First-principles data

formula  symmetry  case  experimental value  functional  remark  result
D019 ZrNi3  P63/mmc  neutral Zr-on-Ni antisite, 24-atom cell  -  DFT (LDA)  -  density of states within about 0.4 eV of the Fermi level 0.549 states/eV per atom
(1 0 0) MnLaSi surface  P4/nmm, no. 129  8.0 Å film  MnLaSi (P4/nmm): work function = 3.2 eV  DFT-PBEsol  -  work function 2.90 eV
GeSb2Se4  R3m, no. 160  Se-site Bi (BiSe) (next to 3 Ge), 1 in 16  -  rev-vdW-DF2  -  lattice constant a 4.049 Å; lattice constant c 38.78 Å; mean distance from the doped site to its 3 nearest neighbours 2.859 Å; change in volume per atom 0.929 %
SnGe2S3Se3  P31m  -  -  DFT (LDA)  -  volume 21.2 Å³/atom
ReNbSi  P31m, no. 157  Si-site Al (AlSi) (6-fold site), 1 in 9  -  DFT-PBE  -  substitution energy 0.77 eV
(11-20) MnSiSb2 surface  P3m1, no. 156  5.9 Å film  -  DFT (LDA)  -  surface energy 0.26 J/m2
Nb2LiNaBr12  Pc, no. 7  -  -  DFT-PBE  doubtful: it includes the strain energy of another functional's geometry  energy of formation -1.14 eV/atom
BN  Fmm2, no. 42  neutral interstitial H atom (H_i), under +0.75% of biaxial strain in the (010) plane, 24-atom cell, B-rich  -  PET-OMat-S (machine-learned potential)  doubtful: it includes the strain energy of another functional's geometry  defect formation energy 1.93 eV
(1 0 0) Sc5YN6 surface  C2/m, no. 12  6.9 Å film  -  DFT-PBE  -  mean distance to the nearest neighbour 2.264 Å; distance between the film's outermost nuclei 4.637 Å; shortest distance between two atoms 2.244 Å
(0 0 1) Al2Si2O7 surface  C2/c, no. 15  4.4 Å film  -  DFT-PBEsol  -  calculated band gap 3.81 eV
(11-20) CaCN2 surface  R-3m, no. 166  7.4 Å film  -  PBE0@PBE  -  electron affinity 1.01 eV
SnAg3  Pmmn, no. 59  -  formation enthalpy = -0.0433 eV/atom (ε, 298 K, nominal composition Ag0.744Sn0.256, tin solution calorimetry)  PET-OMAD-S (machine-learned potential)  -  energy of formation -0.05 eV/atom
(0 0 1) Li2HOI surface  Pnma, no. 62  6.6 Å film  -  DFT-PBE  -  ionization energy 6.00 eV
(1 1 0) CrB4 surface  Immm, no. 71  9.6 Å film  -  r2SCAN+rVV10  doubtful  work function 5.39 eV
TaSnSeS3  -  sheet  -  DFT-r2SCAN  -  density of states within about 0.4 eV of the Fermi level 0.330 states/eV per atom; energy of mixing from TaSnS4 and TaSnSe4 as such sheets -1.787 meV/atom
TiTaRu2  P4/mmm  (110) surface, 4.3 Å film  -  DFT-PBEsol  -  work function 4.42 eV
BaPbZr2O6  Amm2  neutral O vacancy (6-fold site), 30-atom cell  -  revTPSS  -  calculated widest gap near the Fermi level 2.854 eV
Al2Ga4P2As3Sb  Cm  -  -  DFT-PBEsol  -  hole mass (harmonic mean over directions) 0.191 m_e; energy of mixing from Ga6P2As3Sb and Al6P2As3Sb in the Cm structure 4.988 meV/atom
(0 0 1) PdSbTe surface  P213, no. 198  6.6 Å film  -  optB86b-vdW  -  ionization energy 4.84 eV
ordered InSe0.5S0.5  Pmn21, no. 31  -  -  PET-OMat-S (machine-learned potential)  -  lowest optical phonon at the zone centre (negative if imaginary) 35.30 cm⁻¹
InKS2  I-42d, no. 122  -  InKS2 (C2/c): volume = 27.91 Å³/atom (diffraction)  PET-OMAD-S (machine-learned potential)  -  volume 28.4 Å³/atom
NbW3S8  Cm  sheet, 2 layers  -  DFT-r2SCAN  -  work function 5.99 eV
(10-10) PdMgO2 surface  R-3m, no. 166  3.5 Å film  -  DFT-PBEsol  -  surface energy 0.88 J/m2
(1 0 0) Sn2Na surface  Fmmm, no. 69  4.7 Å film  -  DFT-PBE  doubtful  density of states within about 0.2 eV of the Fermi level 0.479 states/eV per atom
ordered Mg0.2Zn0.8S  -  thin film exposing the (11-20) face, about 8 Å thick (on the ordered crystal's own axes)  -  DFT-r2SCAN  -  electron affinity 3.28 eV
Cd2SbPO6  -  sheet  -  DFT-HSE06  doubtful  electron affinity 5.43 eV
RuAsP  Pmn21, no. 31  -  -  MACE-MPA-0 (machine-learned potential)  -  lowest optical phonon at the zone centre (negative if imaginary) 127.3 cm⁻¹
(11-20) ordered Hg0.5Zn0.5S surface  R3m, no. 160  5.9 Å film  -  DFT-PBEsol  -  mean distance to the nearest neighbour 2.322 Å; distance between the film's outermost nuclei 4.482 Å; shortest distance between two atoms 2.256 Å
ordered Ga0.5Al0.5P  Pmc21, no. 26  Al-site Mg (MgAl), 1 in 8  -  DFT-PBE  -  lattice constant a 3.885 Å; lattice constant b 6.750 Å; lattice constant c 6.429 Å; mean distance from the doped site to its 4 nearest neighbours 2.498 Å; change in volume per atom 1.011 %
periclase (MgO)  -  (0 0 1) face, 4.3 Å film  MgO (Fm-3m): ionisation energy = 6.7 eV (MIES)  PBE+D3  -  ionization energy 5.26 eV
α-PtO2  P-3m1  sheet, 1 layer  -  vdW-DF-C09  -  mean electron mass 1.35 m_e
CdTeMoO6  P-421m, no. 113  ultrathin sheet, 1 layer  -  rev-vdW-DF2  -  energy of formation -1.62 eV/atom